AlZnFe₂ (I4̄m2) was studied in r²SCAN+rVV10, where its average DOS within approximately ±0.4 eV of the Fermi level equals 0.511 states/eV per atom, its spin polarisation in the vicinity of the Fermi level equals -46.55 % and its maximum spin magnetic moment on a single atom equals 2.667 μ_B.

A lead-for-titanium substitution in C15 Co₂Ti (Fd3̄m) (1 in every 8 substituted) was studied in HSE03, where its average DOS within approximately ±0.4 eV of the Fermi level equals 0.948 states/eV per atom.

Within MS-PBEl, Sb substituting for Ge in Mg3PtAl3Ge2 (P-62m) (1 in 6) is found to have an average DOS within approximately ±0.4 eV of the Fermi level of 0.175 states/eV per atom.

Within r²SCAN+SOC, Ba4SrCa2 (R-3m) is found to have an average DOS within approximately ±0.4 eV of the Fermi level of 1.340 states/eV per atom.

Within GGA-PBEsol, Co₂SiGe₃ (Pn3̄m) is found to have an average DOS within approximately ±0.4 eV of the Fermi level of 0.469 states/eV per atom, a highest phonon frequency at q = 0 for the cell used in the calculation of 286.6 cm⁻¹ and a formation energy referenced to the Fm3̄m phases of CoSi₂ and CoGe₂ of 33.50 meV atom⁻¹.

Within BLYP, a neutral Al vacancy (site 1 of 3) in Sr2CaAl9 (R-3m) (48-atom cell) is found to have an average DOS within approximately ±0.4 eV of the Fermi level of 0.401 states/eV per atom.

Hf2VTa6C6 (Immm) was studied in MS-PBEl, where its average DOS within approximately ±0.4 eV of the Fermi level equals 0.412 states/eV per atom and its maximum spin magnetic moment on a single atom equals 0.000 μ_B.

In₂Zr₉Sc (P4/mmm) was studied in LDA, where its average DOS within approximately ±0.4 eV of the Fermi level equals 1.154 states/eV per atom.

Within GGA-PBEsol, a gold-for-iron substitution (site 1 of 4) in Fe₈CrNb₃ (Cm) (1 in every 24 substituted) (remark: doubtful: the cells may be in different spin or electronic states, so their differences needn't come from the stated change) is found to have an average DOS within approximately ±0.4 eV of the Fermi level of 1.297 states/eV per atom, a spin polarisation in the vicinity of the Fermi level of 6.69 %, a net μ_spin per cell of 4.148 μ_B and a maximum spin magnetic moment on a single atom of 2.267 μ_B.

Within GGA-PBEsol, a neutral Ca-on-Ga antisite (4-fold site) in CaAuZnGa2 (Imm2) (25-atom cell) is found to have an average DOS within approximately ±0.4 eV of the Fermi level of 0.398 states/eV per atom.

The neutral molybdenum vacancy (site 1 of 5) in Mo₁₁W (Immm) (24 atoms per supercell) was studied in HSE06, where its average DOS within approximately ±0.4 eV of the Fermi level equals 0.532 states/eV per atom.

Within HISS, Al substituting for Nb (site 3 of 3) in 4H-NbSe2 (P-6m2) (1 in 12) is found to have an average DOS within approximately ±0.4 eV of the Fermi level of 0.558 states/eV per atom.

Neutral hafnium on the niobium site (next to 4 C and 2 N) in Nb₂Hf₄C₃N₃ (P2/m) (24 atoms per supercell) was studied in HSE06, where its average DOS within approximately ±0.4 eV of the Fermi level equals 0.240 states/eV per atom.

Within HSE06, the neutral ruthenium vacancy in Ru₂LaGeP (I4mm) (25 atoms per supercell) is found to have an average DOS within approximately ±0.4 eV of the Fermi level of 0.357 states/eV per atom.

Within r²SCAN, an indium-for-palladium substitution in PdPt₄La (P6̄m2) (1 in every 6 substituted) is found to have an average DOS within approximately ±0.4 eV of the Fermi level of 0.625 states/eV per atom.

ZrVMo2N4 (P2/m) was studied in GGA-PBEsol, where its average DOS within approximately ±0.4 eV of the Fermi level equals 0.437 states/eV per atom.

Within r²SCAN, neutral palladium on the scandium site in Ga₂CuPd₄Sc (P4/mmm) (32 atoms per supercell) is found to have an average DOS within approximately ±0.4 eV of the Fermi level of 0.442 states/eV per atom.

Ni₅Ir₅La₂ (Pmmm) was studied in r²SCAN, where its average DOS within approximately ±0.4 eV of the Fermi level equals 0.893 states/eV per atom.

Within SG4, MoWTaP₃ (R3) is found to have an average DOS within approximately ±0.4 eV of the Fermi level of 0.452 states/eV per atom.

Sn₈Si₇C (P1) was studied in rSCAN, where its average DOS within approximately ±0.4 eV of the Fermi level equals 0.121 states/eV per atom.

Within LDA, the neutral gold vacancy (site 1 of 4) in Ga₂Au₈Mg (P1̄) (33 atoms per supercell) is found to have an average DOS within approximately ±0.4 eV of the Fermi level of 0.266 states/eV per atom.

When Fe2B (I4/mcm) is measured, the ordered moment is 1.9 μB (tetragonal CuAl2-type, for Fe). Within HSEsol, CuAl2-type iron hemiboride is found to have an average DOS within approximately ±0.4 eV of the Fermi level of 0.309 states/eV per atom, a spin polarisation in the vicinity of the Fermi level of -22.77 % and a maximum spin magnetic moment on a single atom of 2.828 μ_B.

Within HSE06+D3(BJ), neutral vanadium on the sulfur site (site 6 of 6) in VMo₃S₆Se₂ (P3m1) (36 atoms per supercell) is found to have an average DOS within approximately ±0.4 eV of the Fermi level of 0.183 states/eV per atom, a spin polarisation in the vicinity of the Fermi level of 47.77 %, a net μ_spin per cell of 7.96 μ_B and a maximum spin magnetic moment on a single atom of 2.730 μ_B.

Within GGA-PBEsol, a phosphorus-for-nitrogen substitution (next to 1 Nb and 5 Ti) in Nb₃Ti₄C₃N₄ (I4mm) (doped with 12.5% phosphorus) is found to have an average DOS within approximately ±0.4 eV of the Fermi level of 0.403 states/eV per atom.